Formula; Symmetry; Method; Result; expt.
Nd2AlGe6; C2/m, no. 12; DFT-r2SCAN; "C44 55.2 GPa; C55 49.6 GPa; C66 50.4 GPa; C15 3.3 GPa; C25 -1.4 GPa; C35 -0.8 GPa"; -
Sr2CrO5; C2/m, no. 12; r2SCAN shifted to the HSE06 gap; "long-wavelength refractive index 2.02; ε_inf 4.08; real refractive index (589 nm) 2.23; birefringence in the long-wavelength limit 0.058; Δn at 589 nm 0.095; threshold energy for direct absorption of 1 per micrometer 2.17 eV"; -
Zr(NH2)2F2; C2/m, no. 12; DFT-HSE06; "computed smallest valence-to-conduction band separation at the same k-point 4.35 eV; computed band gap in the presence of spin-orbit coupling 4.23 eV"; -
potassium trichlorostannate (KSnCl3); Pnma, no. 62; r2SCAN+rVV10; DOS-weighted average of E − E_VBM over occupied Cl 3p states -2.26 eV; -
C15H10BF2N3O2; P-1, no. 2; r2SCAN+rVV10 shifted to the HSE06 gap; "index of refraction at 589 nm for light polarized 40° from the c-axis 1.68; refractive index at 589 nm in a direction 41° from the a axis 2.25; RI at 589 nm (vibration direction 41° from b) 3.59"; -
Zn3TeO6; C2/c; DFT-r2SCAN; "Bader partial charge averaged over Zn sites 1.37 e; Bader partial charge averaged over Te sites 3.43 e; Bader partial charge averaged over O sites -1.26 e"; -
Fr2Ni3Se4; Fmmm; r2SCAN+rVV10; "Fr-site Vzz -13.0 ×10²¹ V/m²; EFG asymmetry parameter η at the Fr site 0.54; Se-site Vzz -2.49 ×10²¹ V/m²; EFG asymmetry parameter η at the Se site 0.28"; -
C6H6NNaO3S; P21/c; r2SCAN+rVV10; compression modulus 15 GPa; -
CaLa2Ir2; P4/mbm, no. 127; DFT-r2SCAN; mean atomic volume 25 Å³/atom; -
Zr2Pt9Ag; P4/mmm, no. 123; DFT-r2SCAN; mean atomic volume 16 Å³/atom; -
Ba2PdAu3Sb4; P-4m2, no. 115; r2SCAN+rVV10; "Sb 5s PDOS per atom integrated over occupied states 1.8; occupied Sb 5s band centre relative to EF -9.57 eV; Sb 5p PDOS per atom integrated over occupied states 3.8; occupied Sb 5p band centre relative to EF -3.33 eV"; -
CuC3N3H4Cl; P-1, no. 2; r2SCAN+rVV10; mean atomic volume 11 Å³/atom; volume = 11.39 Å³/atom (203 K, diffraction)
La6Sb2TeSe3; C2/m; r2SCAN+rVV10; compression modulus 66 GPa; -
CuZnNiF6; P42nm; DFT-HSE06; computed smallest valence-to-conduction band separation at the same k-point 4.19 eV; -
Ba2PdBi6; P-3m1, no. 164; r2SCAN+rVV10; "Ba 5p PDOS per atom integrated over occupied states 6.0; occupied Ba 5p band centre relative to EF -14.08 eV; Pd 4d PDOS per atom integrated over occupied states 9.3; occupied Pd 4d band centre relative to EF -3.30 eV; Bi 6s PDOS per atom integrated over occupied states 1.9; occupied Bi 6s band centre relative to EF -10.88 eV"; -
LaPdPt; Imma, no. 74; DFT-r2SCAN; compression modulus 135 GPa; -
CuCr2PuO8; Cmmm, no. 65; r2SCAN+U; net spin moment 0.4 μ_B/atom; -
LaBi3O4I4; Amm2, no. 38; r2SCAN+rVV10; "electron effective mass along b 0.22 mₑ; electron effective mass along [100] 0.23 mₑ; electron effective mass along c 0.77 mₑ"; -
CsSbCl4; C2/m, no. 12; r2SCAN+rVV10; "band gap pressure coefficient -67.5 meV/GPa; computed dE_g/d ln V 1.11 eV; computed direct band gap deformation potential ∂Eg,dir/∂ln V 0.15 eV; inverse volume compressibility 16.4 GPa"; -
CoPd2Se6; C2/m, no. 12; r2SCAN+rVV10; "shortest Co–Se distance 2.36 Å; shortest Pd–Se distance 2.48 Å"; -
Bi3Cu2Sb3O14; C2/m; r2SCAN+U; "Sb 5s PDOS per atom integrated over occupied states 0.7; DOS-weighted average of E − E_VBM over occupied Sb 5s states -8.68 eV; Sb 5p PDOS per atom integrated over occupied states 1.1; DOS-weighted average of E − E_VBM over occupied Sb 5p states -5.34 eV; O 2p PDOS per atom integrated over occupied states 5.1; DOS-weighted average of E − E_VBM over occupied O 2p states -3.03 eV"; -
ZrCuP; P4/nmm; DFT-r2SCAN; "unscreened plasma frequency 3.14 eV; rms electron group velocity at EF 5.37 ×10⁵ m/s; product of resistivity and mean free path 28.4 ×10⁻¹⁶ Ω m²; lowest plasma frequency ωp 3.00 eV; largest intraband plasma frequency 3.20 eV; ρ0λ along the best axis 27.4 ×10⁻¹⁶ Ω m²"; -
Sn3S2I2; C2/m, no. 12; r2SCAN+rVV10; computed lowest direct bandgap including spin-orbit interaction 1.14 eV; -
BiScO3; C2/m; DFT-r2SCAN; "Bi-site Vzz -53.3 ×10²¹ V/m²; EFG asymmetry parameter η at the Bi site 0.02; magnitude of the Bi quadrupole coupling constant 544 MHz; highest zero-field quadrupole resonance frequency of the Bi nuclei 90.6 MHz; Sc-site Vzz -2.39 ×10²¹ V/m²; EFG asymmetry parameter η at the Sc site 0.64"; -
Cs2PdSb2; Cmcm, no. 63; r2SCAN+rVV10; "C44 9.3 GPa; C55 7.1 GPa; C66 12.2 GPa"; -
Bi3(O2)(PO4)3; C2, no. 5; DFT-r2SCAN; net spin moment 0.1 μ_B/atom; -
RbBa2IO6; R-3, no. 148; DFT-r2SCAN; "formation energy relative to the convex hull 27 meV per atom; cohesive energy per atom 4.20 eV per atom; ρ 5.61 g cm⁻³; formation energy per atom including spin-orbit coupling -1.879 eV per atom"; -
SrAg5Zn2; Immm, no. 71; DFT-r2SCAN; "average QTAIM atomic volume of Sr 20.0 Å^3; average QTAIM atomic volume of Ag 21.6 Å^3; average QTAIM atomic volume of Zn 16.5 Å^3"; -
Na2PtH4; I4/mmm, no. 139; DFT-r2SCAN; "Na-site Vzz -0.27 ×10²¹ V/m²; EFG asymmetry parameter η at the Na site 0.00; magnitude of the Na quadrupole coupling constant 0.675 MHz; highest zero-field quadrupole resonance frequency of the Na nuclei 0.338 MHz; H-site Vzz 1.18 ×10²¹ V/m²; EFG asymmetry parameter η at the H site 0.01"; -
FeRuPtAl; F-43m; DFT-r2SCAN; "imaginary part of the interband dielectric function at 3 eV 18; imaginary part of the interband dielectric function at 5 eV 7.6"; -
MgB2O4; Pbcn; r2SCAN shifted to the HSE06 gap; "threshold energy for direct absorption of 1 per micrometer 7.47 eV; computed absorption onset relative to the band gap 0.44 eV; threshold energy for direct absorption of 10 per micrometer 8.48 eV; direct-transition absorption coefficient α(589 nm) 0.00 per μm; ideal solar cell efficiency for a 0.5 μm thick absorber with direct absorption only 0.0 %"; -
Sr11In3Al4; Fm-3m; DFT-r2SCAN; "In 5s PDOS per atom integrated over occupied states 1.7; occupied In 5s band centre relative to EF -5.08 eV; In 5p PDOS per atom integrated over occupied states 3.5; occupied In 5p band centre relative to EF -0.89 eV; Al 3p PDOS per atom integrated over occupied states 2.9; occupied Al 3p band centre relative to EF -1.77 eV"; -